First-principles data

crystal	space group	case	theory	compression modulus [GPa]	expt.
RhMnAs	P$\bar{6}$2m, #189	-	r²SCAN+rVV10	153	bulk modulus = 117.2 GPa (high-pressure X-ray diffraction)
Pt$_{3}$Co	Pm$\bar{3}$m, #221	-	r2SCAN	244	-
Ta$_{3}$Ba$_{2}$KO$_{10}$	Amm2, #38	-	r²SCAN+rVV10	97	-
La2Fe2N5	P4/mmm	-	r2SCAN	170	-
Cr$_{2}$VP$_{3}$	P6$_{3}$/mmc, #194	-	r2SCAN	114	-
SrRuP	P4/nmm	no spin	r2SCAN	47	-
Al$_{2}$YEuO$_{6}$	Pmc2$_{1}$, #26	-	PBE	183	-
rock salt LaSe	Fm$\bar{3}$m, #225	-	r2SCAN	73	bulk modulus = 74 GPa
Au$_{2}$ReNb$_{2}$	I4/mmm, #139	-	r2SCAN	225	-
tetragonal YOCl	-	-	r2SCAN	78	-
BaSm2Te4	Pnma	-	r²SCAN+rVV10	41	-
EuPtSi	Pnma	-	r2SCAN	106	-
TiV2Mo	Fm-3m	-	PBE	178	-
BaSiF$_{6}$	R$\bar{3}$m, #166	-	PBE	50	-
HgBO$_{2}$	P2$_{1}$/c, #14	-	r²SCAN+rVV10	34	-
Li3NbSe4	P-43m	-	PBE	10	-